formula  symmetry  system  theory  remark  result  experimental value
Rb2KCoH6  Fm-3m  cesium on the rubidium site, 1/8 substitution  PET-OMAD-S (machine-learned potential)  -  substitution energy 0.01 eV  -
NbW3Mo2C3  P3m1  Ti substituting for Nb, 1 in 4  r2SCAN  -  substitution energy -0.72 eV  -
Sc2N  I41/amd  -  LDA  -  density of states within about 0.2 eV of the Fermi level 1.059 states/eV per atom  -
YPtAg2  I4/mmm  -  N12  -  density of states within about 0.2 eV of the Fermi level 0.317 states/eV per atom; mean Fermi velocity 6.289 10⁵ m/s  -
Mn2Ga5  -  (100) slab, roughly 9 angstroms thick  PBEsol  -  density of states within about 0.2 eV of the Fermi level 0.476 states/eV per atom; spin polarisation near the Fermi level -29.21 %; largest spin moment on one atom 2.850 μB  -
Pb2CdSnSe4 (11-20)  R3m  film thickness 10.5 Å  SG4  doubtful: it includes the strain energy of another functional's geometry  surface energy 0.39 J/m²  -
YbZnPb (10-10)  P63mc  film thickness 8.1 Å  PBEsol  -  density of states within about 0.2 eV of the Fermi level 2.189 states/eV per atom  -
Zr4InC2Se  P-6m2  -  TM  -  density of states within about 0.4 eV of the Fermi level 0.254 states/eV per atom  -
Y3NiIn3Sn2  P-62m  -  SevenNet-0 (machine-learned potential)  -  lowest optical phonon at the zone centre (negative if imaginary) 44.56 cm⁻¹  -
CaF2-type PtAl2  -  lithium on the aluminum site, 1/16 substitution  HSE06  doubtful: it includes the strain energy of another functional's geometry  substitution energy 1.04 eV  -
TiSn2Se6  C2/m  sheet, 2 layers  rev-vdW-DF2  -  calculated band gap 0.00 eV  -
Mn2Fe5Al (100)  I4/mmm  film thickness 3.9 Å  HISS  doubtful  work function 4.42 eV  -
LaSF  P63/mmc  neutral S vacancy, 24-atom cell  DD-r2SCANH  -  calculated widest gap near the Fermi level 2.658 eV; calculated gap between filled and empty levels 0.000 eV  undoped LaSF (P4/nmm): band gap 2.71 eV (powder, diffuse reflectance)
Ta2Ru5As  Pbam  titanium on the tantalum site, 1/8 substitution  HSE06  -  substitution energy -0.40 eV  -
In3Ga3SSe5  -  Pb substituting for Ga (next to 1 In, 2 S and 1 Se) in a sheet, 1 in 9  HSE06  doubtful: the k-mesh, or the interpolation on it, may be too coarse  work function 5.30 eV  -
Co3Ni3Si4  Pmm2  gold on the nickel site (next to 2 Co, 3 Ni and 6 Si), 1/12 substitution  r2SCAN  -  density of states within about 0.4 eV of the Fermi level 0.537 states/eV per atom; spin polarisation near the Fermi level -20.56 %; net spin moment of the cell 11.14 μB; largest spin moment on one atom 1.431 μB  -
La2Pd3RuGe4  P-4m2  neutral antisite ruthenium on the palladium sublattice (5-fold site), 30-atom supercell, elemental reference states  r2SCAN+SOC  doubtful: it includes the strain energy of another functional's geometry  formation energy 0.78 eV  -
Ag4In5  C2/m  gallium on the indium site (10-fold site), 1/15 substitution  PET-OMAD-S (machine-learned potential)  -  substitution energy 0.03 eV  -
Li2B2S5  Cmcm  silicon on the boron site, 1/8 substitution  r2SCAN  -  net spin moment of the cell 1 μB; largest spin moment on one atom 0.275 μB  -
TlSe-type TlInTe2 (101)  -  film thickness 10.8 Å  rSCAN  doubtful: it includes the strain energy of another functional's geometry  surface energy 0.37 J/m²  -
NbMo11Al4  I-42m  neutral antisite niobium on the molybdenum sublattice (site 3 of 3), 32-atom simulation cell  r2SCAN  doubtful: the average over energy may be far from the value at the Fermi level itself, and can even change the other way  density of states within about 0.4 eV of the Fermi level 0.386 states/eV per atom  -
CSnPb2  Pmn21  -  PBEsol  -  calculated band gap 0.00 eV  -
Ni8InSn2  Immm  -  PBEsol  -  formation energy -0.12 eV per atom  -
TaMn5Al4  P4/mmm  -  PBEsol  -  lowest optical phonon at the zone centre (negative if imaginary) 79.93 cm⁻¹  -
YTeO  Cmce  -  r2SCAN  -  density of states within about 0.4 eV of the Fermi level 0.186 states/eV per atom  -
Ti2Ru5Al3 (110)  P2/m  film thickness 11.1 Å  r2SCAN  -  surface energy 2.88 J/m²  -
BaLaTe2 (10-10)  R-3m  film thickness 4.0 Å  r2SCAN  -  surface energy 0.72 J/m²  -
KTiS2  R3m  (11-20) surface, 7.1 Å film  PET-OMAD-S (machine-learned potential)  -  surface energy 0.38 J/m²  -
Ir4CuGa3  I4/mmm  -  HSE06  doubtful: it includes the strain energy of another functional's geometry  formation energy -0.47 eV per atom  -
HfZr3O8  C222  neutral Hf interstitial, 36-atom cell  HSE06  doubtful: a label or description may not fit the structure that was computed  calculated widest gap near the Fermi level 3.689 eV; calculated gap between filled and empty levels 1.038 eV  -
φ-AgIn2  -  -  r2SCAN  -  density of states within about 0.4 eV of the Fermi level 0.367 states/eV per atom  -
CdHg4Se3Te2 (100)  Imm2  film thickness 6.7 Å  LDA  doubtful: it includes the strain energy of another functional's geometry  surface energy 0.37 J/m²  -